Simulation summary

[PBEsol, harmonic] RaBa3Ta2O9 (P-3m1): PBEsol frequency of the lowest zone-center optical mode (imaginary given as negative) = -115 cm⁻¹, PBEsol wavenumber of the highest mode at q = 0 with no LO-TO correction = 811 cm⁻¹, lowest cell-doubling zone-boundary phonon frequency from PBEsol (imaginary frequencies given as negative) = -113 cm⁻¹, most negative phonon frequency (PBEsol, 0 if no imaginary modes) = -115 cm⁻¹, upper edge of the PBEsol phonon spectrum = 820 cm⁻¹
[r²SCAN] Be2N3P (C2221): calculated density = 3.25 g cm⁻³, energy relative to the most stable decomposition products = 9 meV/atom, cohesive energy per atom = 5.39 eV atom⁻¹
[GGA-PBE] Ti5FeTe2 (I4/mcm): formation energy per atom = -0.42 eV atom⁻¹
[r²SCAN] F6PdZn (R-3): theoretical energy gap = 2.16 eV
[GGA-PBE] In2PtYb (Cmcm): total magnetic moment per atom = 0.00 μB per atom
[rev-vdW-DF2] GaSbTe (Pmc21): formation energy per atom = -0.20 eV atom⁻¹
[r2SCAN, Reuss's bound at 300 K] AlCoO6Pr2 (R-3): Reuss bulk modulus KR at 300 K (r2SCAN) = 198.7 GPa
[r2SCAN+rVV10] AsBa4Cl5 (Immm): calculated density = 3.71 g cm⁻³, energy relative to the most stable decomposition products = 50 meV/atom, cohesive energy per atom = 4.43 eV atom⁻¹
[r²SCAN] NaNi2O4 (C2/m), no spin: V/N = 10.8 A^3/atom
[r2SCAN+rVV10] AgCl7Zr (C2/m): formation energy per atom = -1.35 eV atom⁻¹
[r²SCAN] La3N4Y (P4/mmm): formation energy per atom = -1.59 eV atom⁻¹
[HSE] GaLiSSe (Pna21): theoretical smallest direct band-gap energy Eg,dir = 3.70 eV, calculated density = 3.56 g cm⁻³, energy relative to the most stable decomposition products = 0 meV/atom
[r2SCAN+U] Mn2O13V4 (C2/m): formation energy per atom = -2.22 eV atom⁻¹
[r²SCAN] CoRhGe (Cmcm): maximum local magnetic moment = 1.68 μB, magnetization = 0.00 T, modulus of the electron spin polarization P(EF) = 0.0 %, energy gain of the FM state over the most stable alternative spin configuration = -54 meV per magnetic atom
[r²SCAN] Ag5RbSe3 (P4/nbm): calculated density = 6.93 g cm⁻³, energy relative to the most stable decomposition products = 7 meV/atom, cohesive energy per atom = 2.91 eV atom⁻¹, density of states at the Fermi level = 0.05 per eV per atom
[r2SCAN+rVV10] CsLuF4 (P4/mbm): theoretical energy gap = 6.03 eV
[r²SCAN] CaSnZn (P-6m2): K0 = 46 GPa
[r²SCAN] BNiV (Cmcm): K0 = 262 GPa
[r²SCAN] BC3La2Y (P4/mmm): total magnetic moment per atom = 0.00 μB per atom
[r²SCAN] KScP2O6 (P-31c): V/N = 13.7 A^3/atom
[the Hubbard-I limit (on PBEsol, with multiplets scaled to measurement)] Eu2CH2 (P-3m1): valence-band-to-4f charge-transfer energy = 1.2 eV, lanthanide valence in the Hubbard-I approximation = 3
[HSE] NaOCN (R3m): theoretical smallest direct band-gap energy Eg,dir = 6.14 eV
[r²SCAN] scheelite-type BaMoO4 (I41/a): total magnetic moment per atom = 0.00 μB per atom
[HSE] LuN3W (R3c): theoretical smallest direct band-gap energy Eg,dir = 2.62 eV